First-principles data

formula  space group  system  theory  remark  result  experimental value
Ge3Si3N8  R3  (0001) in-plane biaxial strain of -0.5%  PBE  -  E(ε) − E(0) 0.860 meV per atom; half-trace of the in-plane stress tensor (compression negative) -2.500 GPa  -
TiMoN2  P3m1  +2.4% biaxial strain in the (0001) plane, other dimensions held  PBE  -  average DOS within approximately ±0.4 eV of the Fermi level 0.488 states/eV per atom; E(ε) − E(0) 21.78 meV per atom; half-trace of the in-plane stress tensor (compression negative) 14.04 GPa  -
Ca2GeO4  P6_3mc  -  LAK  -  average electron effective mass 0.44 m₀  -
SnSi5Ge6  C2  (010) in-plane biaxial strain of -2%  HSE06@PBE  doubtful: the step to a band edge, which was taken from another method's bands, may not hold here  calculated smallest direct gap 0.839 eV  -
Sc2AlInN4  Pmm2  -  PET-OMat-S+D3(BJ) (machine-learned potential)  without LO-TO splitting  highest-frequency Γ mode without LO–TO splitting 670 cm^-1  -
SiGe  R-3m  (10-10) in-plane biaxial strain of +3%  PBE  without LO-TO splitting  highest-frequency Γ mode without LO–TO splitting 455 cm^-1  Si0.5Ge0.5 (diamond-type random alloy, Fd-3m): highest zone-centre phonon 490 cm⁻¹ (film, 300 K, Raman scattering)
Bi2Te2S  R-3m  -  PBE+D3(BJ)  -  lowest zone-centre optic mode frequency (negative when imaginary) 40.85 cm^-1  -
ZrHf3O8  Cmmm  -  PBEsol  -  bulk modulus B0 219 GPa  -
Na3As-type Na3Sb  -  (0001) in-plane biaxial strain of +1.5%  HSE06  -  calculated smallest direct gap 1.000 eV  unstrained Na3Sb (α, P63/mmc): band gap 1.1 eV
WMoSe3Te  P3m1  4.5 GPa  PBE+D3(BJ)  -  volume per atom 19.5 Å³ per atom  -
MgAg2  Immm  uniaxially strained by -0.75% along [001]  PET-MAD-S 1.6 (machine-learned potential)  without LO-TO splitting  highest-frequency Γ mode without LO–TO splitting 216 cm^-1  -
RbCdF3  Pm-3m  -  PBE  -  static relative permittivity 15.6  -
CdNb2Se6  P4_2/mnm  -  SevenNet-0 (machine-learned potential)  without LO-TO splitting  highest-frequency Γ mode without LO–TO splitting 243 cm^-1  -
ScYO3  P3m1  -  LDA  -  calculated smallest direct gap 4.072 eV  -
ScYAl2O6  P-3m1  -  LDA  -  calculated VBM–CBM gap 4.08 eV  -
Cs2AgSbI6  P4/mmm  4 GPa  PBE  -  volume strain εV -15.57 %  -
InGaAl2N4  P-42m  -  PET-OMat-S (machine-learned potential)  -  volume per atom 12.1 Å³ per atom  -
Bi4S3Te3  R3m  uniaxially strained by +2% along [1-100]  PBE+D3(BJ)  -  volume per atom 29.4 Å³ per atom  -
delafossite AgTaN2  -  (0001) in-plane biaxial strain of -1%  PBE  -  hole effective mass (harmonic mean over directions) 0.337 m₀; E(ε) − E(0) 3.483 meV per atom; half-trace of the in-plane stress tensor (compression negative) -3.981 GPa  -
BaPbHf2O6  P4/mmm  -2.4% biaxial strain in the (001) plane  PBEsol  -  average electron effective mass 0.61 m₀  -
GeSiN2O  Cm  -  PBE  -  average electron effective mass 0.45 m₀  -
AuCuSn2  Pnnm  -  WC  -  average DOS within approximately ±0.2 eV of the Fermi level 0.323 states/eV per atom  -
K2Te  Fm-3m  -  r2SCAN  -  average electron effective mass 0.32 m₀  -
HgZn3S4  Cm  -  PBE  -  calculated smallest direct gap 1.247 eV  -